Calculated properties

crystal	space group	system	method	remark	result	experimental value
BN	Fmm2, #42	-2% isotropic strain within the (010) plane	r2SCAN+rVV10	-	V/N 8 Å³/atom	unstrained BN (F-43m): volume 5.91 Å³/atom (diffraction)
Zr2TiCu	P4/mmm	-	PET-OMAD-S (machine-learned potential)	-	bulk modulus B 103 GPa	-
Ba2AlNbO6	Fm-3m	+1.2% uniaxial strain along [111]	HSE06	-	calculated bandgap energy 4.4 eV	-
Pt3SiGe4	R3m, #160	-	HSE06	-	calculated bandgap energy 0.0 eV	-
Sr2BaS3	Immm, #71	-	r2SCAN	-	hole effective mass mh* harmonically averaged over directions 0.824 mₑ	-
SnCa4GeP4	Cm, #8	-	PBEsol	doubtful: the cell and its end members may not have kept one structure	mixing enthalpy with respect to Cmc21 Ca2GeP2 and Cmc21 Ca2SnP2 5.905 meV/atom	-
BiGa2AgSe2	I-4m2, #119	-	r2SCAN	metallic, and in good metals electrons carry most of the heat; the lattice part leaves out scattering by electrons, so may be too high	directionally averaged lattice thermal conductivity κL at 300 K 1.692 W/m·K; in-plane (⊥ c) lattice thermal conductivity at 300 K 2.064 W/m·K; directionally averaged lattice thermal conductivity at 300 K without isotope scattering 1.702 W/m·K	-
AlCsTe2	C2/c, #15	-	AM05	-	V/N 42 Å³/atom	-
CuAu3	Pm-3m, #221	applied [110]–[001] shear of +1.2%	PBEsol	-	lowest optical-branch frequency at the BZ center (negative for an imaginary mode) 85.00 1/cm	-
Bi4S3SeTe2	R3m, #160	-	HSE06+D3(BJ)	-	calculated minimum direct band gap 0.610 eV	-
W2BiAuO8	I-4, #82	-	SCAN	doubtful: it includes the strain energy of another functional's geometry	E_f -1.7 eV atom⁻¹	-
In2TeSe	P-6m2, #187	-	rVV10	-	isotropic shear modulus μ (Hill approximation) 13.19 GPa; E_VRH 33.90 GPa; C11 53.59 GPa; C12 20.00 GPa; C13 14.44 GPa; C33 36.78 GPa	-
In5ZnRh4La2	Cmmm, #65	-	PBEsol	-	V/N 20 Å³/atom	-
Cs3SO4Cl	P-43m	-	SevenNet-0 (machine-learned potential)	-	bulk modulus B 29 GPa	-
PbSi3CGe3	Pmm2, #25	-	GFN1-xTB (tight binding)	doubtful: the gap is so narrow that the bands may be crossed or inverted	calculated minimum direct band gap 0.276 eV	-
Fe5Ga	Cmmm	+0.8% biaxial strain in the (001) plane	HSE06	-	calculated bandgap energy 0.0 eV	-
B2NP	Pmc2_1, #26	-	PET-OMat-S (machine-learned potential)	-	isotropic shear modulus μ (Hill approximation) 211.4 GPa; E_VRH 481.9 GPa; Poisson's ratio (Voigt–Reuss–Hill average) 0.140; empirically predicted hardness HV 31.92 GPa; isotropic aggregate VP 12.60 km s⁻¹; polycrystalline transverse sound velocity 8.153 km s⁻¹	-
Sc3In2N5	R3m, #160	with the lattice vectors of Ga2Sc3N5	r2SCAN	-	lowest optical-branch frequency at the BZ center (negative for an imaginary mode) 41.37 1/cm; ε∞ (isotropic average) 6.149; static refractive index n(0) averaged over directions 2.480; ne − no 0.041	-
Ru3Ti5	P4/mmm, #123	-	PBEsol	-	V/N 15 Å³/atom	-
α-PtO2	P-3m1	-	vdW-DF3-opt1	without LO-TO splitting	maximum zone-center phonon frequency (no LO-TO splitting) 562 1/cm	highest zone-centre phonon 560 cm⁻¹ (α, Eg, highest of Raman-active modes only, Raman scattering)
chalcopyrite AgGaSe2	I-42d	-	HSE06	-	lattice parameter along the a axis 6.028 angstrom; c 11.07 angstrom; ρ_calc 5.543 g/cm³; mean nearest-neighbor separation 2.486 angstrom; smallest first-neighbour distance of selenium 2.426 angstrom; longest Se–neighbour distance in the first coordination sphere 2.666 angstrom	a = 5.985, c = 10.9 Å (chalcopyrite, 298 K), density 5.7 g/cm³ (chalcopyrite, 298 K)
InCaI3	Cmcm, #63	-	MACE-MPA-0 (machine-learned potential)	-	V/N 41 Å³/atom	-
InAlLa6C2	Fm-3m, #225	-	OFR2	-	calculated bandgap energy 0.0 eV	-
Ca3BaTe4	Cmmm, #65	-	r2SCAN	-	hole effective mass mh* harmonically averaged over directions 0.370 mₑ	-
BeAg2PbTe4	I-42m	-	PBEsol	-	E_f -0.1 eV atom⁻¹	-
Bi2Ca2Sr3O2	P-4m2, #115	-	vdW-DF3-opt2	-	V/N 27 Å³/atom	-
Cd2Be2STe3	Pmm2, #25	-	MS-PBEl	-	hole effective mass mh* harmonically averaged over directions 0.307 mₑ	-
GaFrO2	I-42d, #122	-3.6% isotropic strain within the (001) plane	r2SCAN	-	lattice parameter along the a axis 5.750 angstrom; c 8.783 angstrom; ρ_calc 7.428 g/cm³; mean nearest-neighbor separation 2.160 angstrom; smallest first-neighbour distance of gallium 1.837 angstrom; longest Ga–neighbour distance in the first coordination sphere 1.837 angstrom	-
Lu2N	I41/amd	-	r2SCAN	-	lowest optical-branch frequency at the BZ center (negative for an imaginary mode) 99.50 1/cm	-
MgSrO2	P3_121, #152	-	rigid-ion Morse (force field)	-	bulk modulus B 78 GPa	-
AgCs3Te	P6_3/m, #176	-	SevenNet-0 (machine-learned potential)	-	E_f -0.7 eV atom⁻¹	-
CdMgGe2P3As	P1, #1	+1.5% strain applied along the [010] axis	PBEsol	-	V/N 23 Å³/atom	-